DFT-PBEsol gives NaPb<sub>3</sub> (space group P4/mmm, #123) a volume of 28 Å³/atom. When NaPb3 (Pm-3m) is measured, the volume is 28.93 Å³/atom (diffraction). vdW-DF-C09 predicts that HfZrO<sub>3</sub>S (space group Pmm2, #25) has a volume of 15 Å³/atom. AM05 gives CaCoNiSb<sub>2</sub> (space group I-4m2, #119) a volume of 20 Å³/atom. PET-OMat-S+D3(BJ) (machine-learned potential) predicts that GaAl<sub>2</sub>N<sub>3</sub> (space group C222, #21) has a volume of 11 Å³/atom. PBE+U gives FeHfNb<sub>2</sub>O<sub>8</sub> (space group P2, #3) a volume of 12 Å³/atom. DFT (LDA) gives ordered PbTe<sub>0.5</sub>S<sub>0.5</sub> (space group R-3m, #166) a volume of 29 Å³/atom. MACE-MPA-0 (machine-learned potential) predicts that Ga<sub>2</sub>B<sub>2</sub>AsSb<sub>3</sub> (space group Pm, #6) has a volume of 22 Å³/atom. rev-vdW-DF2 predicts that W<sub>2</sub>Mo<sub>2</sub>S<sub>3</sub>Te<sub>5</sub> (space group Pm, #6) has a volume of 22 Å³/atom.